Computed values

| crystal | space group | system | functional | cell volume per atom [Å³/atom] | lab value |
|---|---|---|---|---|---|
| NbYO4 | No. 13 | initialized in the P2/c phase | MACE-MPA-0 (machine-learned potential) | 12.7 | NbYO4 (C2/c): volume 12.36 Å³/atom (diffraction) |